First-principles data

Task: estimate the PET-OMAD-S (machine-learned potential) result for AlGa3PSb3 (No. 25).
Answer: mean atomic volume 26.3 Å³ per atom

Q: What does HSE06+D3(BJ) give for dehydroxylated pyrophyllite (Al2Si4O11) (No. 2) (+0.75% uniaxial strain along [010])?
A: The mean atomic volume is 12.8 Å³ per atom.
In the lab, unstrained Al2Si4O11 (P-1) shows a volume of 13.02 Å³/atom (diffraction).

Q: What does Stillinger-Weber (force field) give for the zinc sulfide ZnS (No. 59)?
A: The mean atomic volume is 23.6 Å³ per atom.
In the lab, ZnS (P63mc) shows a volume of 19.81 Å³/atom (diffraction).

Task: estimate the PBEsol result for CdTiO3 (Cmc21).
Answer: mean atomic volume 11.4 Å³ per atom
Experimentally, CdTiO3 (Pna21) has a volume of 11.03 Å³/atom (diffraction).

Q: What does r2SCAN give for Mg3SnTe4 (R-3m)?
A: The mean atomic volume is 28.0 Å³ per atom.

Q: What does rMS-RPBEl give for intermetallic ScPt2Zn (No. 69)?
A: The mean atomic volume is 15.7 Å³ per atom.

Q: What does r2SCAN+D3(BJ) give for GaAlNP (No. 1)?
A: The mean atomic volume is 15.1 Å³ per atom.

Q: What does rVV10 give for the strontium magnesium oxide Sr2Mg3O5 (No. 71)?
A: The mean atomic volume is 13.3 Å³ per atom.

Q: What does BEEF-vdW give for ordered ZrS1.25Te0.75 (No. 156)?
A: The mean atomic volume is 27.7 Å³ per atom.

Q: What does PBEsol give for TiV2 (I4/mmm)?
A: The mean atomic volume is 14.2 Å³ per atom.

Q: What does rev-vdW-DF2 give for the titanium tin selenide TiSn3Se8 (No. 10) (+3.6% uniaxial strain along [100])?
A: The mean atomic volume is 26.0 Å³ per atom.

Q: What does r2SCAN+rVV10 give for the indium cobalt nickel antimonide In2CoNiSb2 (No. 160) (-0.5% biaxial strain in the (10-10) plane)?
A: The mean atomic volume is 19.3 Å³ per atom.

Task: estimate the PBEsol+D3(BJ) result for Cu2ZnSnS4 (I-4) (-2.4% biaxial strain in the (001) plane).
Answer: mean atomic volume 18.7 Å³ per atom
When unstrained Cu2ZnSnS4 (I-4) is measured, the volume is 20.02 Å³/atom (293 K, diffraction).

Task: estimate the optB88-vdW result for L11 PdPt.
Answer: mean atomic volume 15.6 Å³ per atom

Q: What does LDA give for ZnHg3S4 (Amm2)?
A: The mean atomic volume is 24.3 Å³ per atom.

Q: What does SCAN give for InGaAl2P4 (I-4)?
A: The mean atomic volume is 21.5 Å³ per atom.

Task: estimate the MS0 result for AgCuSrGeS3Se (No. 1).
Answer: mean atomic volume 22.5 Å³ per atom

Q: What does r2SCAN give for intermetallic Zr3Sc3Ru2Pd4 (No. 139) (-0.8% biaxial strain in the (110) plane)?
A: The mean atomic volume is 17.6 Å³ per atom.

Q: What does LDA give for the manganese iron germanide Mn2FeGe (No. 216) (remark: doubtful)?
A: The mean atomic volume is 10.9 Å³ per atom.

Task: estimate the PET-OMAD-S (machine-learned potential) result for intermetallic ZrIrBi (No. 216).
Answer: mean atomic volume 21.9 Å³ per atom

Task: estimate the LDA result for CdMgSSe (No. 156) (-1% biaxial strain in the (0001) plane).
Answer: mean atomic volume 24.2 Å³ per atom

Q: What does r2SCAN+D3(BJ)-ATM give for intermetallic ScZrZn6 (No. 187)?
A: The mean atomic volume is 15.8 Å³ per atom.

Task: estimate the GFN1-xTB (tight binding) result for intermetallic Ru7Ir (No. 187).
Answer: mean atomic volume 14.2 Å³ per atom

Task: estimate the PBEsol result for the barium iridium zinc nitride Ba2IrZnN (No. 123).
Answer: mean atomic volume 24.4 Å³ per atom